Simulation summary

With PBE, we obtain for TiSiO₄ in No. 216 (at the lattice parameters of ZrSiO₄) a Poisson's ratio (Voigt–Reuss–Hill average) of 0.280, a longitudinal wave velocity of the polycrystalline aggregate of 7.964 km/s, a S-wave velocity of the polycrystalline material of 4.402 km/s and a Debye temperature (elastic) of 507.2 K. With optB88-vdW, we obtain for NbRu₂Al in No. 225 a Poisson's ratio (Voigt–Reuss–Hill average) of 0.288, a longitudinal wave velocity of the polycrystalline aggregate of 6.520 km/s, a S-wave velocity of the polycrystalline material of 3.558 km/s and a Debye temperature (elastic) of 481.4 K. With r2SCAN, we obtain for CsCl-type CsBr in Pm-3m a Poisson's ratio (Voigt–Reuss–Hill average) of 0.247, a longitudinal wave velocity of the polycrystalline aggregate of 2.540 km/s, a S-wave velocity of the polycrystalline material of 1.472 km/s and a Debye temperature (elastic) of 141.7 K. In the lab, CsBr (Pm-3m) shows a Poisson's ratio of 0.26 (cubic, 293 K, polycrystal average from single-crystal data), a longitudinal speed of sound of 2.464 km/s (CsCl structure, polycrystal, derived from elastic constants and density, VRH average), a transverse speed of sound of 1.408 km/s (CsCl type, single crystal, 298 K, Hill average of single-crystal constants, ultrasonic pulse) and a Debye temperature of 119 K. Calculations on cubic RbPbI₃ with PBE+SOC yield a Poisson's ratio (Voigt–Reuss–Hill average) of 0.318, a longitudinal wave velocity of the polycrystalline aggregate of 2.286 km/s, a S-wave velocity of the polycrystalline material of 1.180 km/s and a Debye temperature (elastic) of 105.3 K. Calculations on CaIn in No. 221 with PBE yield a Poisson's ratio (Voigt–Reuss–Hill average) of 0.243, a longitudinal wave velocity of the polycrystalline aggregate of 3.709 km/s, a S-wave velocity of the polycrystalline material of 2.161 km/s and a Debye temperature (elastic) of 231.4 K. With PBE, we obtain for K₂ReBr₆ in No. 225 (at the lattice parameters of K₂ReCl₆) a Poisson's ratio (Voigt–Reuss–Hill average) of 0.333, a longitudinal wave velocity of the polycrystalline aggregate of 3.115 km/s, a S-wave velocity of the polycrystalline material of 1.559 km/s and a Debye temperature (elastic) of 170.8 K. Calculations on zinc-blende ZnS in No. 216 with PBE yield a Poisson's ratio (Voigt–Reuss–Hill average) of 0.296, a longitudinal wave velocity of the polycrystalline aggregate of 5.299 km/s, a S-wave velocity of the polycrystalline material of 2.852 km/s and a Debye temperature (elastic) of 347.7 K. In the lab, it shows a Poisson's ratio of 0.29 (sphalerite, CVD material), a longitudinal speed of sound of 5.31 km/s (sphalerite, mean value for mineral), a transverse speed of sound of 2.56 km/s (sphalerite) and a Debye temperature of 315 K (cubic, 300 K). Calculations on GeSnO4 in F-43m with PBE yield a Poisson's ratio (Voigt–Reuss–Hill average) of 0.403, a longitudinal wave velocity of the polycrystalline aggregate of 6.365 km/s, a S-wave velocity of the polycrystalline material of 2.563 km/s and a Debye temperature (elastic) of 294.8 K. With PBE, we obtain for MoPtSi in F-43m a Poisson's ratio (Voigt–Reuss–Hill average) of 0.487. Calculations on ordered Al₀.₂₅In₀.₇₅P in No. 215 with PBEsol yield a Poisson's ratio (Voigt–Reuss–Hill average) of 0.291, a Vickers hardness (empirical model) of 5.246 GPa, a longitudinal wave velocity of the polycrystalline aggregate of 5.243 km/s, a S-wave velocity of the polycrystalline material of 2.849 km/s and a Debye temperature (elastic) of 328.0 K. Calculations on cubic GeTe with PBEsol yield a Poisson's ratio (Voigt–Reuss–Hill average) of 0.176, a longitudinal wave velocity of the polycrystalline aggregate of 4.275 km/s, a S-wave velocity of the polycrystalline material of 2.680 km/s and a Debye temperature (elastic) of 297.7 K. As measured, GeTe (R3m) has a longitudinal speed of sound of 3.3 km/s (polycrystal, resonant ultrasound spectroscopy) and a Debye temperature of 166 K (calorimetric, from liquid-helium-range heat capacity). As measured, GeTe (rhombohedral, R3m) has a Poisson's ratio of 0.25 (ceramic, 300 K, derived from ultrasonic sound velocities) and a transverse speed of sound of 1.959 km/s (ceramic, 300 K, ultrasonic flaw detector). With PBEsol, we obtain for V₂C in No. 164 a Poisson's ratio (Voigt–Reuss–Hill average) of 0.325, a longitudinal wave velocity of the polycrystalline aggregate of 7.788 km/s, a S-wave velocity of the polycrystalline material of 3.966 km/s and a Debye temperature (elastic) of 602.6 K. In experiments on VC0.5 (alloy, orthorhombic, Pbcn), the Debye temperature is 490 K (calorimetric). With PBE, we obtain for c-Si a Poisson's ratio (Voigt–Reuss–Hill average) of 0.215, a Vickers hardness (empirical model) of 9.463 GPa, a longitudinal wave velocity of the polycrystalline aggregate of 8.694 km/s, a S-wave velocity of the polycrystalline material of 5.240 km/s and a Debye temperature (elastic) of 631.0 K. Measurements on Si (Fd-3m) find a Poisson's ratio of 0.22 (polycrystal, polysilicon), a Vickers hardness of 12 GPa, a longitudinal speed of sound of 8430 m/s, or 8.43 km/s, a transverse speed of sound of 5.5 km/s and a Debye temperature of 625 K (diamond, mean value). Calculations on rock-salt MgSe with PBEsol yield a Poisson's ratio (Voigt–Reuss–Hill average) of 0.222, a longitudinal wave velocity of the polycrystalline aggregate of 5.422 km/s, a S-wave velocity of the polycrystalline material of 3.241 km/s and a Debye temperature (elastic) of 391.9 K. With r2SCAN, we obtain for cubic ZrO₂ in No. 225 a Poisson's ratio (Voigt–Reuss–Hill average) of 0.307, a longitudinal wave velocity of the polycrystalline aggregate of 8.123 km/s, a S-wave velocity of the polycrystalline material of 4.287 km/s and a Debye temperature (elastic) of 641.6 K. When ZrO2 (Fm-3m) is measured, the Poisson's ratio is 0.31 (cubic, 298 K). When ZrO2 (phase not stated) is measured, the longitudinal speed of sound is 7020 m/s, or 7.02 km/s (ceramic, sample density 5.70 g/cm3) and the transverse speed of sound is 3660 m/s (ceramic, sample density 5.70 g/cm3). Calculations on Cs₂SeBr₆ in No. 225 with PBEsol yield a Poisson's ratio (Voigt–Reuss–Hill average) of 0.259, a longitudinal wave velocity of the polycrystalline aggregate of 2.134 km/s, a S-wave velocity of the polycrystalline material of 1.217 km/s and a Debye temperature (elastic) of 124.5 K. With AM05, we obtain for NbN in Fm-3m a Poisson's ratio (Voigt–Reuss–Hill average) of 0.319, a longitudinal wave velocity of the polycrystalline aggregate of 7.851 km/s, a S-wave velocity of the polycrystalline material of 4.047 km/s and a Debye temperature (elastic) of 615.3 K. As measured, NbN (Fm-3m) has a Poisson's ratio of 0.26 (sound velocity) and a Debye temperature of 363 K (calorimetric, heat capacity). As measured, NbN (hexagonal epsilon-NbN, P63/mmc) has a longitudinal speed of sound of 8.77 km/s (ceramic, 300 K, ultrasonic interferometry) and a transverse speed of sound of 4.91 km/s (ceramic, 300 K, ultrasonic interferometry). Calculations on KAl₂Ga in No. 216 with PBEsol (remark: doubtful) yield a Poisson's ratio (Voigt–Reuss–Hill average) of 0.418, a S-wave velocity of the polycrystalline material of 1.454 km/s and a Debye temperature (elastic) of 177.2 K. With AM05, we obtain for CsCl-type RhAl a Poisson's ratio (Voigt–Reuss–Hill average) of 0.292, a longitudinal wave velocity of the polycrystalline aggregate of 6.518 km/s, a S-wave velocity of the polycrystalline material of 3.535 km/s and a Debye temperature (elastic) of 497.4 K. With PBEsol, we obtain for B1 PbSe a Poisson's ratio (Voigt–Reuss–Hill average) of 0.263, a longitudinal wave velocity of the polycrystalline aggregate of 3.328 km/s, a S-wave velocity of the polycrystalline material of 1.886 km/s and a Debye temperature (elastic) of 203.2 K. Experimentally, it has a Poisson's ratio of 0.29 (300 K, from measured sound speeds, ultrasonic pulse-echo), a longitudinal speed of sound of 3220 m/s (NaCl type), a transverse speed of sound of 1760 m/s (NaCl type) and a Debye temperature of 138 K (200 K, calorimetric). With PBE, we obtain for elpasolite Cs₂NaYF₆ in No. 225 a Poisson's ratio (Voigt–Reuss–Hill average) of 0.276, a longitudinal wave velocity of the polycrystalline aggregate of 3.534 km/s, a S-wave velocity of the polycrystalline material of 1.965 km/s and a Debye temperature (elastic) of 242.4 K. Calculations on S in Pm-3m with PBEsol yield a Poisson's ratio (Voigt–Reuss–Hill average) of 0.410, a longitudinal wave velocity of the polycrystalline aggregate of 6.175 km/s, a S-wave velocity of the polycrystalline material of 2.416 km/s and a Debye temperature (elastic) of 321.1 K. Measurements on S (amorphous, glassy) find a Poisson's ratio of 0.379 (273 K). Measurements on S (α, orthorhombic, Fddd) find a Debye temperature of 527 K (298 K). With r2SCAN, we obtain for Li3VS4 in P-43m a Poisson's ratio (Voigt–Reuss–Hill average) of 0.276, a longitudinal wave velocity of the polycrystalline aggregate of 3.687 km/s, a S-wave velocity of the polycrystalline material of 2.051 km/s and a Debye temperature (elastic) of 229.2 K. With rev-vdW-DF2, we obtain for α-Sn in Fd-3m a Poisson's ratio (Voigt–Reuss–Hill average) of 0.254, a Vickers hardness (empirical model) of 2.962 GPa, a longitudinal wave velocity of the polycrystalline aggregate of 3.362 km/s, a S-wave velocity of the polycrystalline material of 1.930 km/s and a Debye temperature (elastic) of 190.8 K. Measurements on Sn (Fd-3m) find a Debye temperature of 210 K (gray, calorimetric, low-temperature limit). Measurements on Sn (I41/amd) find a Poisson's ratio of 0.36, a longitudinal speed of sound of 3.32 km/s (293 K, isotropic solid) and a transverse speed of sound of 1.67 km/s (polycrystal, 295 K). Measurements on Sn (bct, I41/amd) find a Vickers hardness of 5 kgf/mm² (annealed).